First-principles data

Sc$_3$NiZn$_2$ in P$\bar{3}$m1, #164 by PET-OMat-S (machine-learned potential) => volume 17.7 Å³ per atom
ordered Ba$_{0.5}$Sr$_{0.5}$Al$_2$Ge$_2$ in Cmmm, #65 by PET-OMat-S (machine-learned potential) (remark: doubtful: it relaxed to a cell whose proportions differ from the given one's by over 8%) => volume 23.3 Å³ per atom
Ti$_6$Mo$_7$ in R$\bar{3}$m, #166 by PBEsol => volume 16.4 Å³ per atom
TaMo$_2$O$_8$ in P$\bar{3}$m1, #164 by rev-vdW-DF2 => volume 15.8 Å³ per atom
BiAlO3 in P21/m by r2SCAN => volume 13.1 Å³ per atom
InB$_3$N$_4$ in Cm, #8 by r²SCAN-L => volume 10.3 Å³ per atom
TaTi$_3$C$_2$Ge$_2$ in Pmm2, #25, +1.6% [001] uniaxial strain by PBEsol => volume 14.1 Å³ per atom
AuCu$_5$Sn$_2$ in Pmm2, #25 by PBEsol => volume 14.7 Å³ per atom
ordered Ga$_{0.6}$Al$_{0.4}$P$_{0.2}$Sb$_{0.8}$ in R3m, #160, -2.4% [11$\bar{2}$0] uniaxial strain by r2SCAN => volume 27.1 Å³ per atom
PtSn4-type IrSn$_4$, -2% [001] uniaxial strain by r2SCAN => volume 23.0 Å³ per atom [observed: unstrained IrSn4 (I41/acd): volume = 22.66 Å³/atom (diffraction)]
yttrium pyrosilicate in Fd$\bar{3}$m, #227, +0.5% [110] uniaxial strain by r2SCAN => volume 10.1 Å³ per atom [observed: unstrained Y2Si2O7 (C2/m): volume = 12.92 Å³/atom (280 K, diffraction)]
NbV$_5$ in P$\bar{3}$m1, #164 by r2SCAN => volume 14.1 Å³ per atom